Simulation summary

[PET-MAD-S 1.6 (machine-learned potential)] hexagonal Sn in No. 194, +0.8% biaxial strain in the (11-20) plane: average volume per atom = 36.0 Å³/atom; vs observed: unstrained Sn (I41/amd): volume 27.05 Å³/atom (diffraction)
[MACE-MPA-0 (machine-learned potential)] rhombohedral NbMo intermetallic in No. 166: bulk modulus B = 251 GPa